First-principles data

compound & symmetry & system & measured & functional & calculated smallest direct gap [eV] \\
\hline
MgZn2O3 (010) & Cc, monoclinic & 9.6 Å thin film & MgZn2O3 (alloy, P63mc): band gap = 3.99 eV (film, optical transmission) & DFT-HSE06 & 3.406 \\
Ga4SiO8 & C2/m, monoclinic & - & - & DFT-PBEsol & 2.630 \\
La3Ti2N6 & - & (101) film, about 8 Å thick (on the ordered crystal's own axes), with V for the outermost Ti & - & HISS & 1.829 \\
SrGeN2 (001) & P2_1/c, monoclinic & 13.1 Å thin film & - & HSE12s+SOC & 2.615 \\